1. cubic F6Rb2Si: r²SCAN (remark: without LO-TO splitting) highest-frequency Γ mode without LO–TO splitting 726 cm-1 [lab value: highest zone-centre phonon 732 cm⁻¹ (powder, infrared absorption in Nujol mull)]
2. indium aluminum nitride InAlN2 (space group P3m1), biaxially strained by +0.5% in the (0001) plane: GGA-PBE (remark: without LO-TO splitting) highest-frequency Γ mode without LO–TO splitting 684 cm-1
3. cubic CsF3Pb (space group Pm-3m), biaxially strained by +0.75% in the (001) plane: PBE+D3 (remark: doubtful; without LO-TO splitting) highest-frequency Γ mode without LO–TO splitting 182 cm-1
4. RbPbBr3 (space group Pm-3m), on the lattice of RbCdBr3: GGA-PBEsol (remark: without LO-TO splitting) highest-frequency Γ mode without LO–TO splitting 204 cm-1
5. wurtzite InSb (space group P63mc), +3.6% biaxial strain in the (11-20) plane: GGA-PBE (remark: without LO-TO splitting) highest-frequency Γ mode without LO–TO splitting 160 cm-1 [lab value: unstrained InSb (zinc blende, F-43m): highest zone-centre phonon 180 cm⁻¹ (Raman spectroscopy)]
6. Mg2O6SiTi (space group R3): GGA-PBE (remark: without LO-TO splitting) highest-frequency Γ mode without LO–TO splitting 704 cm-1
7. tantalum sulfide Ta2S5 (space group Cmmm): MACE-MPA-0 (machine-learned potential) (remark: without LO-TO splitting) highest-frequency Γ mode without LO–TO splitting 362 cm-1
8. CaMg2Bi2 intermetallic (space group P-3m1), -3% strain applied along the [11-20] axis: SevenNet-0 (machine-learned potential) (remark: without LO-TO splitting) highest-frequency Γ mode without LO–TO splitting 190 cm-1
9. chromium titanium tungsten nitride CrTiWN3 (space group P3m1): PET-OMat-S (machine-learned potential) (remark: without LO-TO splitting) highest-frequency Γ mode without LO–TO splitting 580 cm-1
10. gamma-TiAl (space group P4/mmm), +2.4% biaxial strain in the (100) plane: GGA-PBEsol (remark: without LO-TO splitting) highest-frequency Γ mode without LO–TO splitting 285 cm-1
11. BiCl2Cu3P2 (space group Fmm2): PET-OMAD-S (machine-learned potential) (remark: without LO-TO splitting) highest-frequency Γ mode without LO–TO splitting 426 cm-1
12. Ge5Si (space group Imm2), biaxially strained by -0.5% in the (001) plane: SevenNet-0 (machine-learned potential) (remark: without LO-TO splitting) highest-frequency Γ mode without LO–TO splitting 307 cm-1
13. zinc-blende CTi: PET-MAD-S 1.6 (machine-learned potential) (remark: without LO-TO splitting) highest-frequency Γ mode without LO–TO splitting 581 cm-1
14. FePtPdNi intermetallic (space group Pmmm): GGA-PBE (remark: without LO-TO splitting) highest-frequency Γ mode without LO–TO splitting 230 cm-1
15. yttrium hafnium zirconium oxide Y2HfZrO7 (space group Cm): MACE-MPA-0 (machine-learned potential) (remark: without LO-TO splitting) highest-frequency Γ mode without LO–TO splitting 784 cm-1
16. SrPbTi2O6 (space group P4mm): MACE-MPA-0 (machine-learned potential) (remark: without LO-TO splitting) highest-frequency Γ mode without LO–TO splitting 719 cm-1
17. AsBaO2Ta (space group P4/mmm): SevenNet-l3i5 (machine-learned potential) (remark: without LO-TO splitting) highest-frequency Γ mode without LO–TO splitting 340 cm-1
18. scandium indium aluminum nitride ScInAl2N4 (space group P3m1): GGA-PBEsol (remark: without LO-TO splitting) highest-frequency Γ mode without LO–TO splitting 752 cm-1
19. Co3Ag3Al2 intermetallic (space group Fmmm): MACE-MPA-0 (machine-learned potential) (remark: without LO-TO splitting) highest-frequency Γ mode without LO–TO splitting 295 cm-1
20. tungsten sulfide WS2 (space group P63/mmc), biaxially strained by +1.2% in the (0001) plane: PET-MAD-S 1.6+D3(BJ) (machine-learned potential) (remark: without LO-TO splitting) highest-frequency Γ mode without LO–TO splitting 428 cm-1 [lab value: WS2 (P63/mmc): highest zone-centre phonon 438 cm⁻¹ (at 300 K, by infrared reflectance, on a pressed pellet)]
21. α-GeTe (space group R3m): PET-OMAD-S (machine-learned potential) (remark: without LO-TO splitting) highest-frequency Γ mode without LO–TO splitting 105 cm-1 [lab value: highest zone-centre phonon 140 cm⁻¹ (rhombohedral, A1 mode, Raman)]
22. tungsten molybdenum oxide WMoO6 (space group P4/nmm): PET-MAD-S 1.6 (machine-learned potential) (remark: without LO-TO splitting) highest-frequency Γ mode without LO–TO splitting 1021 cm-1
23. GeSi (space group P-3m1), biaxially strained by +0.8% in the (11-20) plane: BLYP (remark: without LO-TO splitting) highest-frequency Γ mode without LO–TO splitting 444 cm-1 [lab value: Si0.5Ge0.5 (diamond-type random alloy, Fd-3m): highest zone-centre phonon 490 cm⁻¹ (film, 300 K, Raman scattering)]
24. BaTiS3 (space group R3m): DFT-LDA (remark: without LO-TO splitting) highest-frequency Γ mode without LO–TO splitting 351 cm-1 [lab value: BaTiS3 (hexagonal room-temperature phase, P63cm): highest zone-centre phonon 385 cm⁻¹ (300 K, polarized Raman)]